{"compound": "ReLa₃O₈", "space_group": "Cmcm", "method": "PBEsol0", "calculated smallest valence-to-conduction band gap at the same k-point [eV]": 3.609}
{"compound": "Zr₂NO", "space_group": "R-3m", "method": "DFT-PBE", "electronic density of states near the Fermi level (within about 0.2 eV) [states/eV per atom]": 0.385, "⟨vF⟩ [10⁵ m/s]": 7.131}
{"compound": "NbZrHfSe₆", "space_group": "P3m1", "method": "PBE+D3(BJ)", "volume per atom [Å^3/atom]": 23.0}
{"compound": "PbAl₂SrO₆", "space_group": "P4/mmm", "system": "external pressure of 2 GPa", "method": "DFT (r2SCAN)", "volume per atom [Å^3/atom]": 10.6}
{"compound": "GaAlSbBi", "space_group": "P3m1", "system": "+1.5% biaxial strain in the (0001) plane", "method": "PET-OMat-S (machine-learned potential)", "remark": "without LO-TO splitting", "maximum zone-center phonon frequency (no LO-TO splitting) [cm⁻¹]": 288}
{"compound": "MgO2", "space_group": "Pa-3", "method": "LAK", "calculated band-gap energy [eV]": 4.74, "experimental value": "MgO2 (Pa-3): optical gap = 4.41 eV (nanostructure, UV-Vis absorption)"}
{"compound": "NiCo₄Si₁₀", "space_group": "C2/m", "method": "DFT (r2SCAN)", "formation energy from the elements [eV/atom]": -0.43}
{"compound": "SnMgO₂", "space_group": "P2₁/m", "system": "+0.5% axial strain in the [010] direction", "method": "revPBE+D3(BJ)", "harmonic mean of the directional hole effective masses [m₀]": 1.137, "elastic strain energy [meV atom⁻¹]": 0.041, "σ_uniaxial (tensile > 0) [GPa]": 0.281}
{"compound": "TlGaF4", "space_group": "I-4m2", "method": "DFT-PBE", "conduction-band effective mass [m₀]": 0.61}
{"compound": "Fe₃PdPt₃", "space_group": "R3", "method": "DFT (r2SCAN)", "remark": "doubtful: it includes the strain energy of another functional's geometry", "formation energy from the elements [eV/atom]": -0.20}
{"compound": "NiAgKP₂", "space_group": "I-4m2", "method": "DFT-PBEsol", "formation energy from the elements [eV/atom]": -0.18}
{"compound": "WSnO₅", "space_group": "Pmn2₁", "method": "DFT-PBEsol", "remark": "doubtful", "harmonic mean of the directional hole effective masses [m₀]": 2.340}
{"compound": "Al₃LuO₆", "space_group": "R3", "system": "in the unit cell of GaAl₃O₆", "method": "MACE-MPA-0 (machine-learned potential)", "remark": "without LO-TO splitting", "maximum zone-center phonon frequency (no LO-TO splitting) [cm⁻¹]": 809}
{"compound": "AlNb₆Sb", "space_group": "Pm-3", "system": "+1.5% axial strain in the [111] direction", "method": "DFT-PBEsol", "electronic density of states near the Fermi level (within about 0.2 eV) [states/eV per atom]": 1.313, "elastic strain energy [meV atom⁻¹]": 1.377, "σ_uniaxial (tensile > 0) [GPa]": 1.762}
{"compound": "ordered Mg₀.₇₅Zn₀.₂₅O", "space_group": "P3m1", "system": "-1.5% biaxial strain parallel to (11-20)", "method": "PBE0", "calculated band-gap energy [eV]": 4.67}
{"compound": "1T-SnSe2", "space_group": "P-3m1", "system": "-1.5% biaxial strain in the (0001) plane, other dimensions held", "method": "DFT (LDA)", "remark": "without LO-TO splitting", "maximum zone-center phonon frequency (no LO-TO splitting) [cm⁻¹]": 252}